Crystal & Space group & experimental value & Functional & E_form [eV per atom] \\
\hline
cubic Li4MnRh6P6 & Im-3m & - & DFT (r2SCAN) & -0.74 \\
hexagonal LaNi4Be & P-6m2 & - & DFT (r2SCAN) & -0.26 \\
ReAlB & Cmcm & - & r2SCAN+rVV10 & -0.18 \\
tetragonal CaGeSb2 & P4/mmm & - & DFT (PBEsol) & -0.36 \\
rhombohedral TiS2 & R-3m & TiS2 (P-3m1): formation enthalpy -407 kJ/mol (powder, thermochemical tables of Kubaschewski et al.) & vdW-DF3-opt2 & -1.39 \\
rhombohedral Th3In4 & R-3 & - & DFT (PBE) & -0.28 \\
Nb2PH2 & P-3m1 & - & DFT (r2SCAN) & -0.41 \\
orthorhombic Li2Ge3ON4 & Pca2_1 & - & r2SCAN+rVV10 & -0.85 \\